DFT results

| Compound | Space group | Theory | V/N [Å3/atom] | measured |
|---|---|---|---|---|
| trigonal Cd3Hg3S3TeSe2 | P31m, #157 | PET-OMAD-S (machine-learned potential) | 27.6 | - |
| tetragonal Li4BaN2 | I41/amd, #141 | DFT (PBE) | 15.1 | - |
| rocksalt PbSe | Fm-3m, #225 | PET-OMAD-S (machine-learned potential) | 28.4 | volume 28.45 Å³/atom (120 K, diffraction) |
| cubic YBi3Cl12 | Im-3m, #229 | PET-MAD-S 1.6 (machine-learned potential) | 38.8 | - |
| monoclinic Se | C2, #5 | PET-OMat-S+D3(BJ) (machine-learned potential) | 25.3 | Se (P21/c): volume 29.81 Å³/atom (299 K, diffraction) |
| hexagonal Li2SO | P63mc, #186 | MACE-MPA-0 (machine-learned potential) | 12.6 | - |
| orthorhombic W2S3O3 | Fmmm, #69 | DFT (r2SCAN) | 18.8 | - |
| monoclinic NiAuAg6In4 | Cm, #8 | DFT (r2SCAN) | 18.2 | - |
| orthorhombic GeZrO4 | Cmmm, #65 | MACE-MPA-0 (machine-learned potential) | 11.5 | GeZrO4 (I41/a): volume 10.41 Å³/atom (diffraction) |
| rhombohedral BiGaO3 | R3c, #161 | SevenNet-l3i5+D3(BJ) (machine-learned potential) | 12.2 | - |
| MnP-type WP | - | PET-OMAD-S (machine-learned potential) | 14.3 | volume 14.39 Å³/atom (diffraction) |
| monoclinic W2Mo5 | C2/m, #12 | SevenNet-l3i5 (machine-learned potential) | 16.0 | - |
| monoclinic RbFeS2 | C2/c, #15 | PET-OMat-S (machine-learned potential) | 27.3 | - |
| monoclinic YAl3PN3 | Cm, #8 | vdW-DF-C09 | 14.1 | - |
| cubic ordered AlAs0.75P0.25 | P-43m, #215 | GFN1-xTB (tight binding) | 21.5 | - |
| rhombohedral BeTi | R-3m, #166 | MACE-MPA-0 (machine-learned potential) | 12.5 | - |
| trigonal SrGaSiH | P3m1, #156 | DFT (r2SCAN) | 18.7 | volume 19.00 Å³/atom (diffraction) |
| monoclinic ordered Sn0.5Ge0.5Se0.5Te0.5 | Pm, #6 | optB88-vdW | 30.6 | - |
| Na3ICl2 | C2/c | SevenNet-0 (machine-learned potential) | 27.0 | - |
| cubic LiI | Fm-3m, #225 | PBEsol+D3(BJ) | 24.2 | volume 27.00 Å³/atom (diffraction) |
| orthorhombic LiCuHf2Se5 | Cmcm, #63 | MACE-MPA-0+D3(BJ) (machine-learned potential) | 21.0 | - |
| orthorhombic ordered SiZr0.5Ti0.5O4 | Pmm2, #25 | vdW-DF-cx | 15.7 | - |
| tetragonal LiCa | P4/mmm, #123 | SevenNet-0 (machine-learned potential) | 31.3 | - |
| orthorhombic ordered Cs1.5Rb1.5AuGe4 | Pmm2, #25 | DFT (PBEsol) | 33.8 | - |